Task: estimate the DFT-r2SCAN result for Ti9Ge2Te16 (space group Cm) (two dopants in close proximity).
Answer: D(E) averaged from about 0.4 eV below to about 0.4 eV above E_F 0.474 states/eV per atom

Q: What does SevenNet-0 (machine-learned potential) give for substitutional selenium on the chlorine site (SeCl) (site 1 of 2) in Cs2NbOCl5 (space group I4mm) (site fraction 1/20)?
A: The ΔE_sub is 2.22 eV.

Task: estimate the optB88-vdW result for substitutional arsenic on the tin site (AsSn) (site 2 of 4) in intermetallic Au5GaSn4 (space group P1) (site fraction 1/12).
Answer: D(E) averaged from about 0.4 eV below to about 0.4 eV above E_F 0.403 states/eV per atom

Q: What does DFT-HSE06 give for the barium zirconium manganese oxide Ba2ZrMnO6 (space group Fm-3m) (remark: not the ground state)?
A: The calculated density is 6.591 g/cm³, the mean nearest-neighbour distance is 2.127 Å, the lattice constant a is 8.046 Å and the mean nearest-neighbour (NN) distance of barium for a coordination number of 12 is 2.846 Å.

Q: What does r2SCAN+rVV10 give for the calcium iron gallium oxide CaFeGaO4 (space group Cmcm)?
A: The maximum site-projected spin moment is 3.825 Bohr magnetons.

Task: estimate the DFT-r2SCAN result for a zinc-on-boron substitution (site 2 of 5) in Al₂B₅N₇ (space group R3m, No. 160) (5% Zn substitution).
Answer: total spin moment per cell 1 Bohr magnetons and maximum site-projected spin moment 0.193 Bohr magnetons

Q: What does EAM (force field) give for the intermetallic Pd2Ni3 (10-11) surface (space group R-3m) (d_slab = 9.0 Å)?
A: The surface energy is 1.69 J m-2.

Q: What does DFT (LDA) give for a neutral N vacancy (site 2 of 3) in Ti7CN6 (space group C2/m) (42-atom cell, from the pure elements) (remark: doubtful: it includes the strain energy of another functional's geometry)?
A: The E_f is 3.70 eV.

Q: What does DFT-r2SCAN give for the Y4ZnC2Bi (11-20) surface (space group P-6m2) (d_slab = 9.1 Å)?
A: The WF is 2.90 eV.

Q: What does DFT-HSE06 give for substitutional sodium on the potassium site (NaK) in potassium iododichloride (KICl2) (space group P6_3/mmc) (site fraction 1/8)?
A: The calculated largest eigenvalue gap in the neighborhood of the Fermi level is 3.098 eV and the calculated energy of the lowest unoccupied state relative to the highest occupied state is 3.098 eV.

Task: estimate the SOGGA result for intermetallic Pd3Pt3CoAl2 (space group Cm).
Answer: D(E) averaged from about 0.4 eV below to about 0.4 eV above E_F 0.797 states/eV per atom, spin polarisation in the vicinity of the Fermi level -48.74 % and maximum site-projected spin moment 1.756 Bohr magnetons

Q: What does DFT-PBEsol give for substitutional antimony on the molybdenum site (SbMo) in barium molybdenum oxide BaMoO3 (space group P6_3/mmc) (site fraction 1/8) (remark: doubtful: two programs disagree under PBEsol)?
A: The ΔE_sub is 3.65 eV.

Task: estimate the DFT-HSE06 result for FeIr5In4 (space group P4/mmm).
Answer: net magnetization 0.44 μ_B/atom

Task: estimate the MACE-MPA-0 (machine-learned potential) result for the (010) surface of yttrium iron nickel germanide Y2FeNiGe4 (space group Amm2) (d_slab = 8.2 Å) (remark: doubtful: the cells may differ in a second way, such as a distortion that only some of them made, so their differences needn't come from the stated change).
Answer: surface energy 1.16 J m-2

Task: estimate the DFT-PBEsol result for intermetallic SrMgAg (space group P4/nmm).
Answer: D(E) averaged from about 0.2 eV below to about 0.2 eV above E_F 0.673 states/eV per atom, Hill-averaged shear modulus G_H 15.16 GPa, Hill-averaged Young's modulus 39.57 GPa, C11 53.81 GPa, C12 23.09 GPa and C13 26.17 GPa

Q: What does PET-OMat-S (machine-learned potential) give for the strontium gold phosphide SrAuP (space group Immm)?
A: The minimum optical phonon frequency ω_min at the Γ point (imaginary modes negative) is 55.55 cm⁻¹.

Q: What does DFT-HSE06 give for intermetallic AuAg2In (space group I4/mmm)?
A: The D(E) averaged from about 0.2 eV below to about 0.2 eV above E_F is 0.257 states/eV per atom and the average Fermi velocity is 13.14 10⁵ m/s.

Q: What does DFT-r2SCAN give for a neutral tellurium antisite on the selenium site (TeSe) in K2Sb2SeTe3 (space group P1) (32-atom cell, μ_i = μ_i(pure element)) (remark: doubtful: it includes the strain energy of another functional's geometry)?
A: The E_f is 0.47 eV.

Task: estimate the DFT-PBEsol result for the cesium rubidium manganese bromide CsRbMn2Br6 (space group P-6m2) (remark: not the ground state).
Answer: volume per atom 30.9 Å³/atom

Q: What does DFT-r2SCAN give for a neutral vacancy on the iron sublattice (VFe) in intermetallic Fe3GaSn2 (space group P6/mmm) (36-atom supercell)?
A: The total spin moment per cell is 2.083 Bohr magnetons and the maximum site-projected spin moment is 2.551 Bohr magnetons.

Task: estimate the DFT (LDA) result for a neutral vacancy on the tin sublattice (VSn) (site 2 of 3) in indium tin sulfide In2Sn3S7 (space group P2_1/m) (48-atom cell, μ_i = μ_i(pure element)) (remark: doubtful: it includes the strain energy of another functional's geometry).
Answer: E_f 1.70 eV

Q: What does DFT-r2SCAN give for LaAg2Si2 (space group I4/mmm)?
A: The lattice constant a is 4.315 Å and the lattice parameter c is 10.62 Å.
As measured, it has a = 4.295, c = 10.64 Å (diffraction).

Q: What does DFT-r2SCAN give for intermetallic Pd4NiCu3 (space group P4/mmm)?
A: The D(E) averaged from about 0.4 eV below to about 0.4 eV above E_F is 0.677 states/eV per atom, the spin polarisation in the vicinity of the Fermi level is -43.21 % and the maximum site-projected spin moment is 1.126 Bohr magnetons.

Task: estimate the DFT-PBEsol result for a neutral vacancy on the copper sublattice (VCu) in intermetallic CoCu2Al4 (space group R-3m) (28-atom cell, μ_i = μ_i(pure element)).
Answer: E_f 0.95 eV

Task: estimate the MS-PBEl result for substitutional titanium on the zirconium site (TiZr) (8-fold site) in intermetallic Zr5Ir3 (space group P6_3/mcm) (site fraction 1/20) (remark: doubtful: it includes the strain energy of another functional's geometry).
Answer: ΔE_sub -0.24 eV

Q: What does HISS give for RbAu2PSe4 (space group I222)?
A: The calculated minimum direct band gap is 2.581 eV and the reciprocal of the direction-averaged inverse hole effective mass is 0.638 m_0.

Q: What does DFT-PBEsol give for the (001) surface of rubidium potassium sulfide RbKS (space group Pnma) (d_slab = 9.4 Å)?
A: The ionisation energy is 2.94 eV.

Q: What does DFT-r2SCAN give for intermetallic Zr3Sc3Sn2 (space group Fmmm)?
A: The volume per atom is 22.4 Å³/atom.

Task: estimate the DFT-HSE06 result for the scandium bismuth sulfide ScBiS3 (space group P2_1/m).
Answer: volume per atom 26.1 Å³/atom

Q: What does DFT-r2SCAN give for the Sc2PAs (11-20) surface (space group R-3m) (d_slab = 3.8 Å)?
A: The ionisation energy is 4.91 eV.

Task: estimate the r2SCAN+D3(BJ)+SOC result for the (10-10) surface of Rh2Au3Zn4 (space group P-3m1) (11.1 Å film) (remark: doubtful: it includes the strain energy of another functional's geometry).
Answer: surface energy 1.99 J m-2

Q: What does HSE12s give for the (001) surface of SrSeO4 (space group P21/c) (10.4 Å film)?
A: The calculated minimum direct band gap is 6.247 eV.